First-principles data

Mg5Te4S (I-4); HSE06; calculated band gap 3.3 eV
orthorhombic CdGaNO (Pca21); r²SCAN; calculated band gap 0.9 eV
monoclinic As2Rh (P21/c); HSE06; calculated band gap 0.7 eV [experimental value: optical gap = 1.15 eV (300 K, direct)]
h-InO3Y; DD-RSH-CAM with spin-orbit coupling; calculated band gap 4.7 eV [experimental value: band gap = 3.8 eV (powder, diffuse reflectance edge)]